First-principles data

Task: estimate the DFT (PBEsol) result for MgPb2Sn2S5 (space group No. 160) (remark: without LO-TO splitting).
Answer: highest phonon wavenumber at q = 0 (without LO–TO splitting) 272 cm^-1

Task: estimate the r2SCAN meta-GGA result for HfScSi (space group No. 46) (remark: without LO-TO splitting).
Answer: highest phonon wavenumber at q = 0 (without LO–TO splitting) 321 cm^-1

Q: What does CHGNet 0.3.0 (machine-learned potential) give for Pd2Cl5F3 (space group No. 8) (-3.6% equibiaxial strain in (001), other strain components zero) (remark: without LO-TO splitting)?
A: The highest phonon wavenumber at q = 0 (without LO–TO splitting) is 462 cm^-1.

Q: What does DFT (PBEsol) give for Cu8Al (space group No. 139) (remark: without LO-TO splitting)?
A: The highest phonon wavenumber at q = 0 (without LO–TO splitting) is 303 cm^-1.

Q: What does r²SCAN+D3(BJ) give for W3MoS4Te4 (space group P3m1) (-2% biaxial strain in the (0001) plane) (remark: without LO-TO splitting)?
A: The highest phonon wavenumber at q = 0 (without LO–TO splitting) is 430 cm^-1.

Task: estimate the r2SCAN meta-GGA result for Sc3As2S (space group No. 164) (+3.6% (0001) biaxial strain) (remark: without LO-TO splitting).
Answer: highest phonon wavenumber at q = 0 (without LO–TO splitting) 270 cm^-1

Q: What does PET-OMAD-S (machine-learned potential) give for Sc2Cu2GeSn (space group No. 156) (remark: without LO-TO splitting)?
A: The highest phonon wavenumber at q = 0 (without LO–TO splitting) is 266 cm^-1.

Task: estimate the DFT (PBEsol) result for scheelite HfGeO4 (under uniaxial strain of +2.4% in the [100] direction, other dimensions fixed) (remark: without LO-TO splitting).
Answer: highest phonon wavenumber at q = 0 (without LO–TO splitting) 745 cm^-1

Task: estimate the r2SCAN meta-GGA result for CaMg2CdO4 (space group No. 65) (remark: without LO-TO splitting).
Answer: highest phonon wavenumber at q = 0 (without LO–TO splitting) 585 cm^-1

Task: estimate the PET-OMAD-S (machine-learned potential) result for Y2S2Se (space group Immm) (+2.25% shear strain between [010] and [100]) (remark: without LO-TO splitting).
Answer: highest phonon wavenumber at q = 0 (without LO–TO splitting) 301 cm^-1

Task: estimate the r2SCAN meta-GGA result for cuprite Cu2O (uniaxial [110] strain of +1.5%) (remark: without LO-TO splitting).
Answer: highest phonon wavenumber at q = 0 (without LO–TO splitting) 649 cm^-1
Experiment gives unstrained Cu2O (cuprite, Pn-3m) a highest zone-centre phonon of 605 cm⁻¹ (single crystal, infrared reflectance with Kramers-Kronig transformation).

Q: What does r2SCAN meta-GGA give for Mg2SrS3 (space group P-3m1) (remark: without LO-TO splitting)?
A: The highest phonon wavenumber at q = 0 (without LO–TO splitting) is 361 cm^-1.

Task: estimate the r2SCAN meta-GGA result for scheelite-type SrMoO4 (+4.5% equibiaxial strain in (100), other strain components zero) (remark: without LO-TO splitting).
Answer: highest phonon wavenumber at q = 0 (without LO–TO splitting) 884 cm^-1
Experimentally, unstrained SrMoO4 (I41/a) has a highest zone-centre phonon of 888 cm⁻¹ (spontaneous Raman).

Q: What does DFT (PBEsol) give for cubic ZnSe (uniaxial [111] strain of +3%) (remark: without LO-TO splitting)?
A: The highest phonon wavenumber at q = 0 (without LO–TO splitting) is 206 cm^-1.
Experiment gives unstrained ZnSe (zincblende, F-43m) a highest zone-centre phonon of 207 cm⁻¹ (Raman scattering).

Q: What does SevenNet-l3i5 (machine-learned potential) give for Rb2Ag2ThO4 (space group No. 12) (remark: without LO-TO splitting)?
A: The highest phonon wavenumber at q = 0 (without LO–TO splitting) is 603 cm^-1.

Q: What does PET-MAD-S 1.6 (machine-learned potential) give for Au2ZnGeTe4 (space group No. 121) (remark: without LO-TO splitting)?
A: The highest phonon wavenumber at q = 0 (without LO–TO splitting) is 209 cm^-1.

Task: estimate the r2SCAN meta-GGA result for Hf4Ru (space group No. 87) (pressure: 6 GPa) (remark: without LO-TO splitting).
Answer: highest phonon wavenumber at q = 0 (without LO–TO splitting) 178 cm^-1

Task: estimate the r2SCAN meta-GGA result for Na2SnTeO6 (space group No. 146) (uniaxial [0001] strain of -1%) (remark: without LO-TO splitting).
Answer: highest phonon wavenumber at q = 0 (without LO–TO splitting) 679 cm^-1

Q: What does r2SCAN meta-GGA give for SrAl2C2 (space group No. 164) (remark: without LO-TO splitting)?
A: The highest phonon wavenumber at q = 0 (without LO–TO splitting) is 579 cm^-1.

Q: What does MACE-MPA-0 (machine-learned potential) give for Y2NiZnC (space group P4/mmm) (remark: without LO-TO splitting)?
A: The highest phonon wavenumber at q = 0 (without LO–TO splitting) is 717 cm^-1.

Q: What does SOGGA give for SrHgSi (space group No. 194) (remark: without LO-TO splitting)?
A: The highest phonon wavenumber at q = 0 (without LO–TO splitting) is 275 cm^-1.

Task: estimate the r2SCAN meta-GGA result for MgHg3Se4 (space group No. 121) (remark: without LO-TO splitting).
Answer: highest phonon wavenumber at q = 0 (without LO–TO splitting) 275 cm^-1

Q: What does DFT (PBEsol) give for Co4PtAl5 (space group No. 123) (remark: without LO-TO splitting)?
A: The highest phonon wavenumber at q = 0 (without LO–TO splitting) is 411 cm^-1.

Task: estimate the DFT (PBEsol) result for Fr2MoOI5 (space group No. 107) (under uniaxial strain of -4.5% in the [110] direction, other dimensions fixed) (remark: not the ground state; without LO-TO splitting).
Answer: highest phonon wavenumber at q = 0 (without LO–TO splitting) 957 cm^-1

Q: What does PET-MAD-S 1.6 (machine-learned potential) give for K2Mg2PSb (space group P4mm) (remark: without LO-TO splitting)?
A: The highest phonon wavenumber at q = 0 (without LO–TO splitting) is 306 cm^-1.

Task: estimate the DFT (PBEsol) result for MgCdZn5Te7 (space group No. 160) (remark: without LO-TO splitting).
Answer: highest phonon wavenumber at q = 0 (without LO–TO splitting) 286 cm^-1

Q: What does SevenNet-0 (machine-learned potential) give for A15 V3Sb (remark: without LO-TO splitting)?
A: The highest phonon wavenumber at q = 0 (without LO–TO splitting) is 212 cm^-1.

Task: estimate the CHGNet 0.3.0 (machine-learned potential) result for Zr5Ru3 (space group No. 123) (uniaxial [110] strain of -2.25%) (remark: without LO-TO splitting).
Answer: highest phonon wavenumber at q = 0 (without LO–TO splitting) 173 cm^-1

Task: estimate the r2SCAN meta-GGA result for Cs2Ag3H5 (space group C2/m) (on the lattice of Cs2Na3H5) (remark: without LO-TO splitting).
Answer: highest phonon wavenumber at q = 0 (without LO–TO splitting) 1538 cm^-1

Q: What does PET-MAD-S 1.6+D3(BJ) (machine-learned potential) give for VNICl3 (space group No. 2) (remark: without LO-TO splitting)?
A: The highest phonon wavenumber at q = 0 (without LO–TO splitting) is 1067 cm^-1.

Q: What does SevenNet-0 (machine-learned potential) give for L12 TiIr3 (+2% equibiaxial strain in (001), other strain components zero) (remark: without LO-TO splitting)?
A: The highest phonon wavenumber at q = 0 (without LO–TO splitting) is 127 cm^-1.

Q: What does DFT-LDA give for BiTeF (space group No. 156) (uniaxial [11-20] strain of -0.8%) (remark: doubtful: it relaxed to a cell whose proportions differ from the given one's by over 8%; without LO-TO splitting)?
A: The highest phonon wavenumber at q = 0 (without LO–TO splitting) is 193 cm^-1.